Computed values

[MACE-MPA-0 (machine-learned potential)] Hf₂CAl (Imm2): energy of formation = -0.22 eV/atom
[SCAN] BiSbTe₃, two-dimensional structure: ionization energy = 5.23 eV
[DFT-HSE06] ordered Mg₀.₂₅Cd₀.₅Zn₀.₂₅O (Pmmm), under 3 GPa pressure: calculated smallest direct gap = 1.503 eV
[PET-OMAD-S (machine-learned potential)] Ti₃V₂Si₃ (P6₃/mcm), -2% biaxial strain parallel to (101̄0): volume = 13.7 Å³/atom
[DFT-PBEsol] ordered Ga₁.₅Al₀.₅O₃ (Cm), -1.5% biaxial strain parallel to (001): energy relative to the unstrained cell = 5.036 meV/atom, mean in-plane stress, positive in tension = -4.851 GPa
[PET-OMat-S (machine-learned potential)] ScCu2 (I4/mmm): volume = 15.1 Å³/atom
[PBE+D3(BJ)] SeS2 (C2), P1 order with 33% unlike pairs: energy relative to the C2 order with 67% unlike pairs = -11.02 meV/atom
[SCAN] ordered NbS₀.₅SeTe₀.₅ (P3m1), P3m1-ordered, unlike-pair fraction 8%: calculated band gap = 0.00 eV
[HSE06@PBE] InBN₂ (P3m1): calculated band gap = 1.80 eV
[PBE+D3(BJ)] MoSeTe (P6̄m2), +1% biaxial strain parallel to (0001): strain normal to the (0001) plane = -0.434 %
[DFT-PBE] In2Sc4BN7 (Imm2): mean electron mass = 1.45 m_e
[DFT-PBEsol] Rb2AgInF6 (Fm-3m), on the lattice of Cs2AgInF6: mean electron mass = 0.45 m_e
[DFT-PBE] ZrSi₂O₆ (C222): longest distance from Si to its first shell of neighbours = 1.633 Å
[DFT-PBE] ordered Si₀.₅Sn₀.₅ (P6₃mc) (remark: without LO-TO splitting): top optical phonon = 336 cm-1
[DFT-PBE] ordered CoGe₀.₅Si₀.₅ (P2₁), +1.5% shear deformation between [001] and [010]: mean distance to the nearest neighbour = 2.343 Å, shortest distance from Co to its first shell of neighbours = 2.317 Å, longest distance from Co to its first shell of neighbours = 2.847 Å
[DFT (LDA)] ordered Mg₀.₅Cd₀.₂₅Zn₀.₂₅O (P3m1), under 6 GPa pressure (remark: without LO-TO splitting): top optical phonon = 678 cm-1
[revPBE] fcc palladium: volume = 15.5 Å³/atom; vs measured: volume = 14.71 Å³/atom (diffraction)
[DFT-PBE] ordered Hf₀.₄Zr₀.₆O₂ (I4/mmm), +1% biaxial strain parallel to (001): strain normal to the (001) plane = -0.339 %
[SevenNet-l3i5 (machine-learned potential)] MnCoB₂ (I4̄m2): elastic constant C44 = 92.04 GPa
[DFT-PBE] LaNi₂SnGe (I4mm): volume = 19.4 Å³/atom
[DFT-HSE06] SbSeS (C2/m): calculated band gap = 1.16 eV
[DFT-PBE] Pb₂GaVO₆ (P4/mmm), under 8 GPa pressure: lattice constant a = 3.856 Å, lattice constant c = 7.759 Å, density = 9.085 g/cm³, mean distance to the nearest neighbour = 2.041 Å, shortest distance from Pb to its first shell of neighbours = 2.645 Å, longest distance from Pb to its first shell of neighbours = 2.827 Å
[rSCAN] HfTaB2 (P4/mmm), on the lattice of HfTaC2: density of states within about 0.2 eV of the Fermi level = 0.272 states/eV per atom, mean Fermi velocity = 8.732 10⁵ m/s
[MACE-MPA-0 (machine-learned potential)] YAlSe3 (R32), -1% biaxial strain in the (0001) plane: energy relative to the unstrained cell = 1.606 meV/atom, mean in-plane stress, positive in tension = -1.050 GPa
[DFT-PBE] MnCoF₄ (Cmm2), +0.8% strain applied along the [010] axis: largest spin moment on one atom = 4.546 μB, energy relative to the unstrained cell = 0.176 meV/atom, uniaxial stress, positive in tension = 1.008 GPa
[GLLB-SC] ordered SrHf₀.₅Ti₀.₅O₃ (Amm2), +3% biaxial strain parallel to (001) (remark: doubtful): hole mass (harmonic mean over directions) = 1.874 m_e
[PBE0@PBE] ordered Hf₀.₅Zr₀.₅O₂ (Cmmm): calculated band gap = 6.37 eV
[PBEsol0] KSbN₂O₈ (R3̄), +3% biaxial strain parallel to (0001): calculated smallest direct gap = 4.354 eV
[DFT (LDA)] Sr₂RuNbO₆ (I4/m): density of states within about 0.2 eV of the Fermi level = 0.406 states/eV per atom, spin polarisation near the Fermi level = -48.94 %, largest spin moment on one atom = 0.468 μB
[MACE-MPA-0+D3(BJ) (machine-learned potential)] β-gallium(II) sulfide, -1% biaxial strain parallel to (0001) (remark: without LO-TO splitting): top optical phonon = 364 cm-1; vs measured: unstrained GaS (β, P63/mmc): highest zone-centre phonon = 360.7 cm⁻¹ (293 K, A1g, Raman-active modes, Raman scattering)
[DFT-r2SCAN] Hf2N2O (Cc): mean distance from the Hf site to its first shell of neighbours = 2.155 Å
[HSE06@PBE] smithsonite (zinc carbonate) (R3̄c), -1.5% biaxial strain parallel to (101̄0): calculated smallest direct gap = 6.677 eV